Calculated properties

Compound & Space group & Method & Formation energy per atom [eV/atom] & measured \\
\hline
cubic MgPt & P2₁3 & DFT (r2SCAN) & -0.75 & formation enthalpy -157 kJ/mol (give or take 0.022, at 298 K, by solution calorimetry) \\